Computed values

formula & symmetry & case & functional & remark & result & measured \\
\hline
Zn₂SnCdTe₄ & C2/m & - & HSE06 & - & mean atomic volume 26.5 Å³/atom & - \\
Lu₅C & R3̄m & at the lattice parameters of Sc₅C & PBEsol & - & theoretical band gap Eg 0.00 eV & - \\
ZnTe & F4̄3m & +1.6% uniaxial strain parallel to [111] & PBEsol & without LO-TO splitting & ω_max(Γ) 181 cm⁻¹ & unstrained ZnTe (zinc blende, F-43m): highest zone-centre phonon 177 cm⁻¹ (single crystal, 300 K, off-resonance Raman) \\
VWC₂ & P31m & - & r2SCAN & - & E_f 0.00 eV per atom & - \\
ScLa₂Cs₃S₆ & Cm & - & PET-MAD-S 1.6+D3(BJ) (machine-learned potential) & - & bulk modulus 42 GPa & - \\
Au₂V & Immm & - & PBEsol & not the ground state & density 15.48 g/cc; mean NN distance 2.747 Å; length of lattice vector a 3.217 Å; unit-cell parameter b 3.524 Å; c 8.420 Å; mean bond length between the Au site and its 12 nearest neighbours 2.852 Å & - \\
ordered Hf₀.₅Ti₀.₅Li & P4mm & - & WC & - & electronic density of states near the Fermi level (within about 0.2 eV) 0.798 states/eV per atom; ⟨vF⟩ 2.651 10⁵ m/s & - \\
Ga₂Y & Cmcm & - & r2SCAN & - & electronic density of states near the Fermi level (within about 0.2 eV) 0.463 states/eV per atom & - \\
Ru2PtCuAl4 & C222 & - & HSE12s & - & theoretical band gap Eg 0.00 eV & - \\
InCu₄Sc & F4̄3m & +0.8% uniaxial strain parallel to [001] & PET-OMat-S (machine-learned potential) & - & mean atomic volume 14.8 Å³/atom & - \\
SrCoSi6 & P4/mmm & on the lattice of SrCoAl6 & PBEsol & doubtful: a control may not isolate what it is meant to, or may not be quite as described & electronic density of states near the Fermi level (within about 0.2 eV) 0.343 states/eV per atom & - \\
InCuSc & F4̄3m & - & HSE06 & - & E_f -0.30 eV per atom & - \\
Ag₃Pd & I4/mmm & - & HISS & doubtful: it includes the strain energy of another functional's geometry & energy difference ΔE with respect to the Pm3̄m phase 2.55 meV atom⁻¹ & - \\
ordered Cs₀.₂₅Rb₁.₇₅Te & Pm & - & PBEsol & - & directionally averaged hole effective mass (harmonic mean) 1.324 m_e; Voigt–Reuss–Hill shear modulus 4.27 GPa; modulus of elasticity (Hill average) 11.43 GPa; ω_max(Γ) of the simulation cell 101.5 cm⁻¹; excess enthalpy over a mechanical mixture of Pnma Cs₂Te and Pnma Rb₂Te 7.872 meV atom⁻¹; isotropic Poisson ratio (VRH) 0.340 & - \\
ZnPdHf₄ & Cmmm & - & PBEsol & - & θD from elastic constants 260.2 K & - \\
ordered W₀.₅Mo₀.₅Ge₂ & C2/m & - & PBEsol & - & theoretical band gap Eg 0.00 eV & - \\